HSE06 hybrid DFT run on HfO2 in Pca21, -1.5% uniaxial strain along [001] finished: V/N = 11.0 A^3/atom; vs measured: unstrained HfO2 (P21/c): volume = 11.53 Å³/atom (diffraction)
PBEsol+SOC run on Rb2LiCrI6 in P-3m1 finished: magnetic moment per atom = 0.30 Bohr magnetons per atom